| formula | space group | system | functional | remark | result | measured |
|---|---|---|---|---|---|---|
| VMo3N2 | C2/m | - | PET-OMat-S (machine-learned potential) | - | bulk modulus B 273 GPa | - |
| TaW3S4Se4 | P3m1 | -1% uniaxial strain along [1-100] | r2SCAN meta-GGA | - | calculated band gap 0.0 eV | - |
| AgSn3 intermetallic | Pm-3m | +1.5% shear strain between [001] and [110] | DFT (PBE) | - | average Fermi velocity 8.200 10⁵ m/s; τ_shear 0.237 GPa | - |
| Sn5SbAs6 | Cm | -0.5% biaxial strain in the (100) plane | PBE+D3(BJ) | - | N(E) within ~0.4 eV of E_F 0.390 states/eV per atom | - |
| SnSrFeBiO6 | F-43m | - | DFT (PBEsol) | not the ground state; doubtful | N(E) within ~0.2 eV of E_F 0.218 states/eV per atom; DOS spin polarization near E_F -81.58 % | - |
| MnMg2In intermetallic | Fm-3m | - | DFT-LDA | - | average volume per atom 19 Å³/atom | - |
| BiSbSeTe2 | P2_1/m | +2.4% biaxial strain in the (010) plane | PBE+D3(BJ) | - | a-axis length 7.564 Å; cell parameter along the b axis 4.208 Å; unit cell dimension c 10.39 Å; density ρ 6.886 g/cc; mean nearest-neighbour (NN) spacing 2.900 Å; distance from antimony to the closest atom in its first coordination shell 2.716 Å | - |
| barium zirconium tin oxide (Ba2ZrSnO6) | P4/mmm | +2.4% biaxial strain in the (001) plane, other dimensions held | HSE06@PBE | - | calculated band gap 3.6 eV | unstrained BaZr0.5Sn0.5O3 (alloy, Pm-3m): band gap = 4.2 eV (UV-vis diffuse reflectance at room temperature) |
| gallium aluminum oxide (GaAlO3) | R-3 | +2.4% uniaxial strain along [0001] | DFT (PBE) | doubtful | hole effective mass (harmonic mean over directions) 1.644 mₑ | - |
| cadmium lead sulfide (CdPbS2) | P4/mmm | - | DFT-LDA | - | average volume per atom 22 Å³/atom | - |
| Ti2Au intermetallic | I4/mmm | at 1.5 GPa | DFT (PBE) | doubtful | N(E) within ~0.2 eV of E_F 0.532 states/eV per atom | - |
| HfSn3S7Se | P3m1 | at 4.5 GPa | PBE+D3(BJ) | - | a-axis length 3.611 Å; unit cell dimension c 21.82 Å; density ρ 5.647 g/cc; mean nearest-neighbour (NN) spacing 2.556 Å; distance from tin to the closest atom in its first coordination shell 2.552 Å; longest Sn–neighbour distance in the first coordination sphere 2.653 Å | - |
| otavite (CdCO3) | - | - | PBE0 | - | calculated direct band gap 6.421 eV | - |
| TiNbO4 | I-4m2 | +4.5% uniaxial strain along [001] | DFT (PBEsol) | - | net spin moment 0.1 μB/atom | - |
| Ge2Bi2Te5 | Cm | -2% uniaxial strain along [010] | HSE06@PBE | - | calculated direct band gap 0.653 eV | - |
| lead zirconium titanium oxide (Pb2ZrTiO6) | R3m | - | HSEsol | - | calculated direct band gap 4.240 eV | - |